We ran r²SCANh on As₇Ca₈F₈GeMg₈O₃₂ (C2) and found that its volume per atom is 12 Å³/atom. When defect chalcopyrite zinc aluminum telluride is calculated with DD-RSH-CAM with spin-orbit coupling, the computed energy by which the lowest direct gap exceeds the band gap with the DD-RSH-CAM functional is 0.18 eV. We ran DFT (r2SCAN) on Pt₃Zn₂ (P-3m1) and found that its net spin moment is 0.0 Bohr magnetons per atom. We ran DFT (r2SCAN) on the (0 1 1) facet of C₂HfNb₂ (Immm) and found that its surface energy σ is 2.6 J/m². When the (1 0 1) facet of CaCu (P2₁/m) is calculated with the study of adsorption in HSE06+D4 (starting from r²SCAN's structures), the adsorption energy ΔE_H calculated with HSE06+D4 is -0.54 eV. When Mg2Co3Si (P63/mmc) is calculated with DFT (r2SCAN), the average formation energy E_f for a vacancy set is 1.88 eV. We ran DFT (r2SCAN) on CaLiP (Pnma) and found that its vertical energy spacing from the valence band edge to the next band below is 0.08 eV. In experiments on AlLi3O5Si (Pna21), the volume is 9.91 Å³/atom (296 K, diffraction). We ran DFT (r2SCAN) on AlLi₃O₅Si (Pna2₁) and found that its volume per atom is 10 Å³/atom. We ran r²SCAN+rVV10 on TiBe2 (P6/mmm) and found that its volume per atom is 11 Å³/atom. When Bi₄O₁₈SbSi₅ (Pm) is calculated with hybrid DFT (HSE06) (remark: the magnetic order is undecided), the max. atomic moment is 0.20 Bohr magnetons, the volume magnetization μ0M is 0.03 T and the E(lowest non-FM order) − E(FM) is 0.0 meV per magnetic atom. When Ca₇O₄₈Pt₂₄Sn (Cmmm) is calculated with DFT (r2SCAN), the formation energy is -1.2 eV/atom. We ran the study of adsorption in HSE06+D4 (starting from r²SCAN's structures) on the (1 0 0) facet of zinc-blende ZnS (slab: large) and found that its adsorption energy ΔE_H calculated with HSE06+D4 is 1.80 eV.